{"compound": "Rh4Ge5", "space_group": "#116", "method": "r²SCAN", "volume [Å³/atom]": 16.0}
{"compound": "Au7Pt3Ba8Cs2", "space_group": "#38", "method": "GGA-PBE", "volume [Å³/atom]": 34.6}
{"compound": "Au2BaI4", "space_group": "#88", "method": "r²SCAN+rVV10", "volume [Å³/atom]": 37.7}
{"compound": "GaZnAuPd", "space_group": "#129", "method": "r²SCAN", "volume [Å³/atom]": 15.1}
{"compound": "melilite-type Be2La2GeO7", "method": "r²SCAN", "volume [Å³/atom]": 12.2, "lab value": "volume 12.26 Å³/atom (diffraction)"}
{"compound": "TlSe-type InGaTe2", "space_group": "I4/mcm", "method": "r²SCAN+rVV10", "volume [Å³/atom]": 29.8}
{"compound": "Sr2ScSn2", "space_group": "Cmmm", "method": "r²SCAN", "volume [Å³/atom]": 32.7}
{"compound": "Cu9Cs2Te2Se5", "space_group": "#107", "method": "r²SCAN", "volume [Å³/atom]": 21.4}
{"compound": "PbVO3Cl", "space_group": "P21/c", "method": "r²SCAN+rVV10", "volume [Å³/atom]": 15.4}
{"compound": "LaTlOF2", "space_group": "#129", "method": "vdW-DF-cx", "volume [Å³/atom]": 18.4}
{"compound": "Bi5Mg6Ba3Sb", "space_group": "#62", "method": "HSE06", "volume [Å³/atom]": 33.2}
{"compound": "SnNiLaH", "space_group": "#62", "method": "r²SCAN+rVV10", "volume [Å³/atom]": 17.3}
{"compound": "Heusler Pd2TiSn", "space_group": "Fm-3m", "method": "r²SCAN+rVV10", "volume [Å³/atom]": 16.3}
{"compound": "Li2Al2Si3O10", "space_group": "P-1", "method": "r²SCAN", "volume [Å³/atom]": 9.5}
{"compound": "TlLaThN2", "space_group": "I4mm", "method": "r²SCAN", "volume [Å³/atom]": 23.4}
{"compound": "InAsO4", "space_group": "#62", "method": "r²SCAN", "volume [Å³/atom]": 13.4}
{"compound": "NiCuO3", "space_group": "#148", "method": "r²SCAN", "volume [Å³/atom]": 9.1}
{"compound": "OsUB4", "space_group": "#65", "method": "r²SCAN", "volume [Å³/atom]": 10.3}
{"compound": "ScSmO3", "space_group": "#167", "method": "r²SCAN", "volume [Å³/atom]": 12.7, "lab value": "ScSmO3 (Pnma): volume 12.70 Å³/atom (diffraction)"}
{"compound": "Al2Be3Pd", "space_group": "#166", "method": "r²SCAN", "volume [Å³/atom]": 11.5}
{"compound": "InZnIO6", "space_group": "#150", "method": "HSE06+D3", "volume [Å³/atom]": 11.4}
{"compound": "HfCaCsF7", "space_group": "#74", "method": "r²SCAN", "volume [Å³/atom]": 17.4}
{"compound": "VNa3O4", "space_group": "#62", "method": "r²SCAN", "volume [Å³/atom]": 12.3}
{"compound": "Re4YSi2", "space_group": "#65", "method": "GGA-PBE", "volume [Å³/atom]": 16.7}
{"compound": "Li5Pt2", "space_group": "Cmmm", "method": "GGA-PBE", "volume [Å³/atom]": 14.3}
{"compound": "Re3Mo9Zr4Y2", "space_group": "#164", "method": "GGA-PBE", "volume [Å³/atom]": 18.6}
{"compound": "Cu8ScBa", "space_group": "#191", "method": "r²SCAN", "volume [Å³/atom]": 18.0}
{"compound": "Cu3Mn4As4", "space_group": "#111", "method": "r²SCAN", "volume [Å³/atom]": 15.8}
{"compound": "m-Ni4B3", "method": "r²SCAN", "volume [Å³/atom]": 8.3, "lab value": "volume 8.52 Å³/atom (diffraction)"}
{"compound": "ScF3", "space_group": "#221", "method": "r²SCAN", "volume [Å³/atom]": 16.4, "lab value": "volume 16.15 Å³/atom (300 K, diffraction)"}
{"compound": "NbOBr2F", "space_group": "#63", "method": "r²SCAN+rVV10", "volume [Å³/atom]": 23.9}
{"compound": "cubic perovskite SrCsF3", "method": "r²SCAN", "volume [Å³/atom]": 21.6}